formula & space group & case & functional & remark & result & lab value \\
\hline
lithium metaniobate (LiNbO3) & No. 12 & +0.5% axial strain in the [010] direction & DFT (PBEsol) & - & hole effective mass (harmonic mean over directions) 1.495 m_e; E_strained − E_unstrained 0.134 meV/atom; uniaxial stress (tension positive) 0.769 GPa & - \\
BaSrTi2O6 & Pmm2 & +1.6% uniaxial strain along [001] & SCAN & doubtful & hole effective mass (harmonic mean over directions) 1.231 m_e & - \\
YSc2InN4 & R-3m & -3.6% uniaxial strain along [0001] & DFT (PBEsol) & - & hole effective mass (harmonic mean over directions) 0.587 m_e; E_strained − E_unstrained 16.50 meV/atom; uniaxial stress (tension positive) -11.54 GPa & - \\
CdHgPb3Se5 & No. 44 & - & r2SCAN meta-GGA & - & hole effective mass (harmonic mean over directions) 1.678 m_e & - \\
C2CsLuO6 & No. 15 & +2% axial strain in the [100] direction & DFT (PBEsol) & doubtful & hole effective mass (harmonic mean over directions) 2.617 m_e & - \\
K2NiF4-type calcium orthosilicate & - & under biaxial strain of +2% in the (110) plane, other dimensions fixed & vdW-DF-cx & doubtful & hole effective mass (harmonic mean over directions) 1.112 m_e & - \\
As4Ba3Sn2 & No. 14 & +1.2% axial strain in the [001] direction & DFT (PBEsol) & - & hole effective mass (harmonic mean over directions) 1.167 m_e & - \\
β-Si3N4 & P63/m & +2.25% biaxial strain in the (0001) plane, other dimensions held & DFT (PBEsol) & - & hole effective mass (harmonic mean over directions) 1.123 m_e & - \\
Zn2SnGeO6 & R3 & +2.25% biaxial strain in the (0001) plane, other dimensions held & DFT (PBE) & - & hole effective mass (harmonic mean over directions) 2.862 m_e; E_strained − E_unstrained 12.80 meV/atom; average in-plane stress (tensile positive) 8.083 GPa & - \\
Al6As3PSb2 & No. 156 & at 4 GPa & DFT (PBE) & - & hole effective mass (harmonic mean over directions) 0.278 m_e & - \\
YScGaN3 & P3m1 & +1.5% biaxial strain in the (0001) plane & WC & - & hole effective mass (harmonic mean over directions) 0.596 m_e; E_strained − E_unstrained 6.596 meV/atom; average in-plane stress (tensile positive) 6.300 GPa & - \\
O9Pb3TiZr2 & No. 65 & at 3 GPa & DFT-LDA & doubtful & hole effective mass (harmonic mean over directions) 0.427 m_e & - \\
scandium orthotantalate (ScTaO4) & No. 115 & at 7.5 GPa & DFT-LDA & - & hole effective mass (harmonic mean over directions) 1.108 m_e & - \\
Ag2BiGaO4 & No. 164 & - & mBJ & - & hole effective mass (harmonic mean over directions) 1.905 m_e & - \\
rock-salt strontium monoselenide & - & -2.4% axial strain in the [001] direction & PBE+D3(BJ) & - & hole effective mass (harmonic mean over directions) 0.438 m_e; E_strained − E_unstrained 6.313 meV/atom; uniaxial stress (tension positive) -2.957 GPa & - \\
O6SnSr2Zr & No. 123 & - & DFT (PBE) & doubtful & hole effective mass (harmonic mean over directions) 1.395 m_e & - \\
CeOS & No. 216 & - & r2SCAN meta-GGA & - & hole effective mass (harmonic mean over directions) 1.233 m_e & - \\
GaO6Sc3 & No. 146 & at 5 GPa & DFT-LDA & - & hole effective mass (harmonic mean over directions) 1.244 m_e & - \\
potassium iodide (KI) & No. 221 & - & GLLB-SC & - & hole effective mass (harmonic mean over directions) 0.926 m_e & - \\
AsB8N7 & No. 42 & - & GFN1-xTB (tight binding) & doubtful & hole effective mass (harmonic mean over directions) 0.669 m_e & - \\
MgZnSi2O6 & R3 & - & r2SCAN meta-GGA & - & hole effective mass (harmonic mean over directions) 2.063 m_e & - \\
W2Mo2S5Se3 & Cm & +4.5% shear strain between [001] and [010] & PBE+D3(BJ) & - & hole effective mass (harmonic mean over directions) 0.763 m_e; E_strained − E_unstrained 10.01 meV/atom; shear component of the stress tensor 3.879 GPa & - \\
Be3MgO4 & No. 6 & - & DFT (PBEsol) & doubtful & hole effective mass (harmonic mean over directions) 2.352 m_e & - \\
orthorhombic stannous selenide & No. 62 & - & rev-vdW-DF2 & - & hole effective mass (harmonic mean over directions) 0.454 m_e & hole mass 0.2 m_e (orthorhombic Pnma (layered, black-phosphorus-like), Shubnikov-de Haas oscillations) \\